Computed values

Within DFT (r2SCAN), γ-magnesium orthogermanate is found to have a hole effective mass (harmonic mean over directions) of 0.977 m₀.

Within DFT (PBE), HfSiC2 [R3m, rhombohedral] ((0001) in-plane biaxial strain of -1.2%) (remark: doubtful) is found to have a me* of 0.61 m₀.

Within PET-MAD-S 1.6 (machine-learned potential), antiperovskite K3BrO is found to have a cell volume per atom of 28.0 Å³ per atom.

Within WC, zinc monoselenide [P63/mmc, hexagonal] (remark: doubtful) is found to have a N(E) within ~0.2 eV of EF of 0.101 states/eV per atom.

Within DFT-LDA, Co2ZrSi2 [Fmmm, orthorhombic] is found to have a cell volume per atom of 12.8 Å³ per atom.

PtRhCu6 [P-6m2, hexagonal] was studied in PW91, where its enthalpy of formation equals -0.01 eV atom⁻¹.

Within DFT (PBE), rock-salt caesium fluoride (remark: without LO-TO splitting) is found to have a maximum zone-center phonon frequency (no LO-TO splitting) of 99 cm⁻¹. Experimentally, CsF (Fm-3m) has a highest zone-centre phonon of 127 cm⁻¹ (film, far-infrared transmission).

SnPb3O8 [Immm, orthorhombic] was studied in PBE+D3 (remark: doubtful: the cell and its end members may not have kept one structure), where its mixing energy relative to PbO2 and SnO2 in the P42/mnm structure equals 9.459 meV/atom.

Within DFT (PBEsol), RhPtAl2 [P4/mmm, tetragonal] is found to have a mass density of 10.63 g/cm³, a mean nearest-neighbour (NN) spacing of 2.606 angstrom, a lattice parameter a of 3.091 angstrom, a length of lattice vector c of 5.751 angstrom and an average of the 8 shortest interatomic distances from the Pt site of 2.637 angstrom.

Within DFT (PBEsol), 9R metallic lithium (strained +3.38% in shear between [11-20] and [0001]) is found to have a N(E) within ~0.2 eV of EF of 0.496 states/eV per atom, a mean carrier speed at the Fermi energy of 7.711 10⁵ m/s, a free-carrier plasma energy averaged over all directions of 6.528 eV, a directionally averaged resistivity–mean free path product of 9.552 10⁻¹⁶ Ω m², an energy relative to the unstrained structure of 0.420 meV/atom and a τ of 0.175 GPa. As measured, unstrained Li (Im-3m) has a plasma energy of 6.4 eV (by fitting optical data).

Within DFT (PBEsol), ordered Sn0.625Si0.375 [P-43m, cubic] is found to have a shear modulus (VRH average) of 31.51 GPa, a polycrystalline Young's modulus (Hill) of 79.34 GPa, a Γ-point frequency of the computational cell's topmost phonon branch of 325.4 cm⁻¹, an enthalpy of mixing ΔH_mix with respect to pure Fd-3m tin and Fd-3m silicon of 132.2 meV/atom, a νH of 0.259 and a theoretical Vickers hardness (Hv, empirical model) of 4.759 GPa.

boron nitride [F-43m, cubic] ((001) in-plane biaxial strain of -1%) was studied in BLYP, where its me* equals 0.40 m₀.